hexagonal RbCdCl₃ [P6₃mc]; PBEsol; mean atomic volume 28.3 Å³/atom [experimental value: RbCdCl3 (Pnma): volume 26.90 Å³/atom (diffraction)]